tetragonal PrAgAl3 (space group No. 107)
functional: r2SCAN
polycrystalline shear wave velocity: 2.917 km/s
θ_D from elastic constants: 351.4 K

orthorhombic Al5Ga3N8 (space group No. 21), +1.5% uniaxial strain along [100], other dimensions held
functional: PBEsol
average electron effective mass: 0.33 m_e

trigonal Li14P2N6O3 (space group No. 147), -1.2% biaxial strain in the (0001) plane
functional: r2SCAN
average electron effective mass: 0.69 m_e

rhombohedral Ag4Co3IrTe8 (space group No. 166), -2% biaxial strain in the (0001) plane
functional: r2SCAN
lattice strain perpendicular to the (0001) planes: 0.933 %

trigonal Ca3Sc3Sn2TaO14 (space group No. 150), at 3 GPa
functional: PBEsol
hole effective mass (harmonic mean over directions): 1.677 m_e

tetragonal ScMnGe (space group No. 129)
functional: r2SCAN
remark: doubtful; without LO-TO splitting
highest phonon wavenumber at q = 0 (without LO–TO splitting): 250 cm-1

monoclinic Hf2CoSi2 (space group No. 12), -1.5% biaxial strain in the (001) plane
functional: r2SCAN
density of states within about 0.2 eV of the Fermi energy: 0.578 states/eV per atom
average in-plane stress (σ_xx + σ_yy)/2 (tensile > 0): -5.862 GPa

triclinic CsGeTaS5 (space group No. 2), at 3 GPa
functional: GLLB-SC
calculated smallest direct gap: 1.492 eV

MnCoCd2 (space group P4/mmm)
functional: HSE06
remark: doubtful; without LO-TO splitting
highest phonon wavenumber at q = 0 (without LO–TO splitting): 198 cm-1

monoclinic Zn2CdHg4STe6 (space group No. 8)
functional: BLYP
calculated bandgap energy: 0.00 eV

CaMnSb2 (space group P4/nmm), -1.5% biaxial strain in the (001) plane
functional: HSE06
magnetic moment per atom: 0.00 Bohr magnetons per atom

tetragonal Mg2ZrAu (space group No. 139)
functional: EAM (force field)
remark: doubtful: it relaxed to a cell whose proportions differ from the given one's by over 8%
min. optical phonon freq. at Γ (imag. as negative): 58.05 cm-1

orthorhombic Ti3HfC4 (space group No. 65), -1% biaxial strain in the (001) plane
functional: r2SCAN
unit-cell edge length a: 6.181 Å
lattice constant b: 8.742 Å
c-axis lattice parameter: 3.144 Å
D_calc: 7.235 g/cm^3
average nearest-neighbor distance ⟨d_NN⟩: 2.171 Å
distance from carbon to the closest atom in its first coordination shell: 2.146 Å

post-perovskite magnesium metagermanate (space group No. 63), +2% biaxial strain in the (100) plane
functional: PBEsol
strong-absorption onset (α = 10 μm⁻¹): 4.227 eV
R(589 nm): 12.69 %
optical constant n at 589 nm: 2.106
Im(ñ) at 589 nm: 0.000
optical constant n at 193 nm: 2.342
Im(ñ) at 193 nm: 0.462
experiment: unstrained MgGeO3 (phase not stated): refractive index 1.759 (at 589 nm, greatest principal value)

hexagonal tantalum disilicide, +0.75% biaxial strain in the (0001) plane
functional: CHGNet 0.3.0 (machine-learned potential)
volume: 14.8 Å³/atom
experiment: unstrained TaSi2 (P6422): volume 14.47 Å³/atom (diffraction)

Co2Cu3 (space group R-3m)
functional: PBEsol
calculated bandgap energy: 0.00 eV

tetragonal Ir3RuCu2 (space group No. 99)
functional: SevenNet-l3i5 (machine-learned potential)
K_0: 186 GPa

cubic antiperovskite Ba3SnO, +1.2% biaxial strain in the (110) plane
functional: PBEsol
volume: 31.8 Å³/atom
experiment: unstrained Ba3SnO (Pm-3m): volume 32.34 Å³/atom (diffraction)

tetragonal MnCo3Pt2Ni2 (space group No. 115), at 8 GPa
functional: r2SCAN
magnetic moment per atom: 1.43 Bohr magnetons per atom

Mg2NiCu (space group Fm-3m)
functional: HSE06
calculated bandgap energy: 0.00 eV

rhombohedral Co2Cu5Al (space group No. 166), +0.75% uniaxial strain along [0001]
functional: EAM (force field)
volume: 12.2 Å³/atom

tetragonal La2CuO4 (lanthanum cuprate) (space group No. 139), on the lattice of Gd2CuO4
functional: r2SCAN
calculated bandgap energy: 0.00 eV

Fe6In2SnSb (space group P-6m2), on the lattice of Pd6In2SnSb
functional: PBEsol+DMFT
largest lasting magnetic moment of any d shell in the paramagnetic regime: 2.506 Bohr magnetons
maximum equal-time d-shell moment: 2.716 Bohr magnetons

orthorhombic Ba2ZnBi2 (space group No. 72), +2.4% uniaxial strain along [010]
functional: MACE-MPA-0 (machine-learned potential)
strain energy: 3.283 meV/atom
σ (uniaxial, tension positive): 1.101 GPa

cubic PmPo (space group No. 225)
functional: HSE06
volume: 32.8 Å³/atom
experiment: volume 32.16 Å³/atom (diffraction)

tetragonal FePt2Ni (space group No. 123), -0.75% biaxial strain in the (001) plane
functional: HISS
magnetic moment per atom: 1.42 Bohr magnetons per atom

monoclinic Zr2Ti2CrN5 (space group No. 8), spins up-up-down
functional: HSE06
magnetic moment per atom: 0.07 Bohr magnetons per atom

TaSn4S8Se2 (space group P3m1)
functional: rev-vdW-DF2
density of states within about 0.4 eV of the Fermi energy: 0.188 states/eV per atom

tetragonal W8Pt (space group No. 139)
functional: HSE06
calculated bandgap energy: 0.00 eV

tetragonal Hf4Fe3Zn (space group No. 123)
functional: r2SCAN+rVV10
E_f: -0.15 eV atom⁻¹

tetragonal CHN, at 1 GPa
functional: r2SCAN+rVV10
remark: doubtful
hole effective mass (harmonic mean over directions): 2.245 m_e

Sc4SnSb2Se (space group I-42m)
functional: HSE06
remark: doubtful
hole effective mass (harmonic mean over directions): 1.050 m_e